{"compound": "cubic SrSnZrTiO6", "space_group": "F-43m, #216", "method": "PBE", "formation enthalpy [eV per atom]": -2.73}
{"compound": "monoclinic VSnTe4", "space_group": "P2/m, #10", "method": "PBE", "average DOS within approximately ±0.2 eV of the Fermi level [states/eV per atom]": 0.725, "spin polarisation of the electronic states near the Fermi level [%]": 28.09, "largest atomic spin magnetic moment [μB]": 1.224}
{"compound": "Pb2ZrTiO6", "space_group": "P4/mmm", "method": "PBEsol+U", "hole eff. mass (directional harmonic avg.) [m_0]": 0.431}
{"compound": "tetragonal FePtNi6", "space_group": "P4/mmm, #123", "system": "+1.5% uniaxial strain along [001]", "method": "EAM (force field)", "volume per atom [Å³/atom]": 11.2}
{"compound": "orthorhombic PbAs2S4", "space_group": "Pnma, #62", "system": "at 2 GPa", "method": "PBE", "cell length a [Å]": 9.054, "unit-cell edge length b [Å]": 3.728, "unit cell dimension c [Å]": 18.10, "mass per unit volume [g/cc]": 5.277, "average nearest-neighbour interatomic distance [Å]": 2.444, "shortest S–neighbor distance in the first coordination shell [Å]": 2.293, "experimental value": "PbAs2S4 (Pnma): a = 7.89, b = 4.19, c = 19.62 Å (diffraction, on the paper's own axes); PbAs2S4 (sartorite, P21/c) at ambient pressure: density = 5.05 g/cm³ (measured specific gravity)"}
{"compound": "trigonal TiSiC2", "space_group": "P3m1, #156", "method": "PBEsol", "remark": "doubtful", "εs": 23.1}
{"compound": "tetragonal Cs3CoBr5", "space_group": "I4/mcm, #140", "method": "HSE06", "largest atomic spin magnetic moment [μB]": 2.621}
{"compound": "tetragonal RbCaInP2", "space_group": "P-4m2, #115", "method": "PBEsol", "volume per atom [Å³/atom]": 33.3}
{"compound": "MoSb", "space_group": "Pm-3m", "method": "MACE-MPA-0 (machine-learned potential)", "polycrystalline longitudinal elastic wave velocity vl [km/s]": 5.305, "transverse sound velocity vt of the polycrystalline aggregate [km/s]": 2.886, "θD from the mean sound velocity [K]": 365.1}
{"compound": "tetragonal CSi3", "space_group": "P-4m2, #115", "method": "PBEsol", "softest optical mode frequency at q = 0 (negative if unstable) [cm^-1]": 178.9}
{"compound": "rhombohedral SnGe4SeTe4", "space_group": "R3m, #160", "system": "+1.2% biaxial strain in the (0001) plane", "method": "rVV10", "remark": "doubtful", "hole eff. mass (directional harmonic avg.) [m_0]": 0.264}
{"compound": "hexagonal In2VCS", "space_group": "P-6m2, #187", "method": "BLYP", "average DOS within approximately ±0.2 eV of the Fermi level [states/eV per atom]": 0.575, "spin polarisation of the electronic states near the Fermi level [%]": 66.00, "isotropic shear modulus μ (Hill approximation) [GPa]": 20.22, "modulus of elasticity (Hill average) [GPa]": 54.29, "c11 [GPa]": 99.04, "c12 [GPa]": 52.85}
{"compound": "MoSe2 (molybdenum(IV) selenide)", "system": "two-dimensional crystal, +1% uniaxial strain along a shortest lattice vector", "method": "PBE", "remark": "without LO-TO splitting", "highest-frequency Γ mode without LO–TO splitting [cm^-1]": 343}
{"compound": "FeB-type hafnium monosilicide", "space_group": "Pnma, #62", "method": "MACE-MPA-0 (machine-learned potential)", "volume per atom [Å³/atom]": 17.0, "experimental value": "volume = 16.97 Å³/atom (diffraction)"}
{"compound": "trigonal Al3SbAs2", "space_group": "P3m1, #156", "system": "-3% biaxial strain in the (0001) plane", "method": "PBEsol+D3", "strain energy Es [meV atom⁻¹]": 20.75, "average in-plane stress (tensile positive) [GPa]": -4.640}
{"compound": "fluorite-type cobalt disilicide", "space_group": "Fm-3m, #225", "system": "+2.25% shear strain between [110] and [001]", "method": "PBE", "average nearest-neighbour interatomic distance [Å]": 2.310, "shortest Si–neighbor distance in the first coordination shell [Å]": 2.310, "longest Si bond length in the first coordination shell [Å]": 2.330}
{"compound": "rhombohedral LiAsF6 (lithium hexafluoroarsenate(V))", "space_group": "R-3, #148", "system": "-1% uniaxial strain along [11-20]", "method": "PBEsol", "unit cell dimension c [Å]": 13.23, "mass per unit volume [g/cc]": 3.345, "average nearest-neighbour interatomic distance [Å]": 1.804, "shortest As–neighbor distance in the first coordination shell [Å]": 1.770, "longest As bond length in the first coordination shell [Å]": 1.771, "mean ε_trans [%]": 0.095, "experimental value": "unstrained LiAsF6 (R-3): a = 5.016, c = 13.028 Å (powder XRD)"}
{"compound": "orthorhombic ScGa2N3", "space_group": "Imm2, #44", "method": "PBEsol", "εs": 11.7}
{"compound": "orthorhombic PdTe2 (palladium ditelluride)", "space_group": "Pbca, #61", "method": "rev-vdW-DF2", "ΔE relative to the pyrite structure [meV atom⁻¹]": -4.910}
{"compound": "Na2TeO4", "space_group": "Fddd", "method": "PBE0@PBE", "computed direct band gap [eV]": 4.877}
{"compound": "monoclinic Y3Al4N7", "space_group": "C2/m, #12", "method": "PET-OMat-S (machine-learned potential)", "softest optical mode frequency at q = 0 (negative if unstable) [cm^-1]": 84.56}
{"compound": "tetragonal TlInSSe", "space_group": "P4/mmm, #123", "system": "at 0.5 GPa", "method": "PBE", "average DOS within approximately ±0.2 eV of the Fermi level [states/eV per atom]": 0.491, "⟨vF⟩ [10⁵ m/s]": 7.333}
{"compound": "K2La2SiC3O12", "space_group": "Pm", "method": "PBEsol", "remark": "doubtful", "hole eff. mass (directional harmonic avg.) [m_0]": 2.401}
{"compound": "rhombohedral ordered In0.4Ga0.6Sb", "space_group": "R3m, #160", "system": "+2% biaxial strain in the (0001) plane, other dimensions held", "method": "PBE", "average nearest-neighbour interatomic distance [Å]": 2.756, "shortest Ga–neighbor distance in the first coordination shell [Å]": 2.710, "longest Ga bond length in the first coordination shell [Å]": 2.789}
{"compound": "rhombohedral ordered Ga0.4In0.6As", "space_group": "R3m, #160", "method": "PBEsol", "formation enthalpy [eV per atom]": -0.21}
{"compound": "lithium niobate-type magnesium titanium trioxide", "method": "PBEsol", "c13 [GPa]": 97.66, "c33 [GPa]": 265.1, "c44 [GPa]": 73.13, "VRH Poisson's ratio": 0.289, "polycrystalline longitudinal elastic wave velocity vl [km/s]": 8.483, "transverse sound velocity vt of the polycrystalline aggregate [km/s]": 4.622, "experimental value": "MgTiO3 (ilmenite structure, R-3): longitudinal speed of sound = 8.38 km/s (polycrystal), transverse speed of sound = 4.49 km/s (polycrystal)"}
{"compound": "tetragonal Pb3Si7", "space_group": "I-4m2, #119", "method": "optB88-vdW", "remark": "doubtful: it includes the strain energy of another functional's geometry", "formation enthalpy [eV per atom]": 0.20}
{"compound": "orthorhombic TiTa2Si6", "space_group": "C222, #21", "system": "+0.8% uniaxial strain along [100]", "method": "PET-MAD-S 1.6 (machine-learned potential)", "strain energy Es [meV atom⁻¹]": 0.769, "σ_uniaxial (tensile > 0) [GPa]": 2.260}
{"compound": "orthorhombic NiAg7", "space_group": "Cmmm, #65", "method": "WC", "remark": "doubtful: it includes the strain energy of another functional's geometry", "formation enthalpy [eV per atom]": 0.11}
{"compound": "orthorhombic Mo2Pt3Pd", "space_group": "Pmm2, #25", "system": "+2% biaxial strain in the (001) plane", "method": "EAM (force field)", "strain energy Es [meV atom⁻¹]": 9.159, "average in-plane stress (tensile positive) [GPa]": 4.554}
{"compound": "L12 PdCu3", "system": "started as Pm-3m", "method": "PBEsol", "average DOS within approximately ±0.2 eV of the Fermi level [states/eV per atom]": 0.387}
{"compound": "hexagonal LaHf3Bi5", "space_group": "P-62m, #189", "system": "at 1.5 GPa", "method": "PET-OMat-S (machine-learned potential)", "volume per atom [Å³/atom]": 39.3}